First-principles data

crystal & symmetry & theory & formation energy [eV/atom] & experiment \\
\hline
MgCs$_{4}$Br$_{6}$ & P4/mnc & DFT-r2SCAN & -1.94 & - \\
InCu$_{2}$Ce & Fm$\bar{3}$m & DFT-PBE & -0.25 & - \\
NH4VO3 & Pbcm & r2SCAN+rVV10 & -1.39 & formation enthalpy = -1051 kJ/mol, or -1.21 eV/atom (rhombic, 298 K) \\
YIr2 & P63/mmc & DFT-r2SCAN & -0.87 & YIr2 (Fd-3m): formation enthalpy = -178.2 kJ/mol (powder, direct synthesis calorimetry at 1473 K) \\
ZrGaS$_{3}$ & P3m1 & r2SCAN+rVV10 & -1.38 & - \\
Na$_{3}$H$_{3}$Se$_{2}$S & P2$_{1}$/m & r2SCAN+rVV10 & -0.74 & - \\
CuLaO$_{3}$ & Pnma & DFT-r2SCAN & -2.21 & - \\
Zn$_{2}$Cu$_{3}$Ca & Cccm & DFT-r2SCAN & -0.20 & - \\